{"formula": "ordered KVBr2.5Cl0.5", "sg": "Amm2", "case": "on the lattice of Rb2V2Br5Cl", "xc": "DFT (r2SCAN)", "lowest optical phonon at the zone centre (negative if imaginary) [cm⁻¹]": -32.77}
{"formula": "Mn3Pt", "sg": "Pm-3m", "case": "+3% biaxial strain in the (110) plane", "xc": "WC", "density of states within about 0.2 eV of the Fermi level [states/eV per atom]": 1.270, "mean Fermi velocity [10⁵ m/s]": 3.372, "spin polarisation near the Fermi level [%]": 15.67, "largest spin moment on one atom [μB]": 0.776, "measured": "Mn3Pt (Pm-3m): ordered moment 3 μB (for Mn, give or take 0.3, at 77 K, by neutron diffraction, on a powder)"}